Computed values

zinc telluride (ZnTe) in F-43m, cubic, (110) plane strained biaxially by -3% by r²SCAN+D3(BJ) → mean atomic volume 26.8 Å3/atom [expt.: unstrained ZnTe (F-43m): volume 28.22 Å³/atom (diffraction)]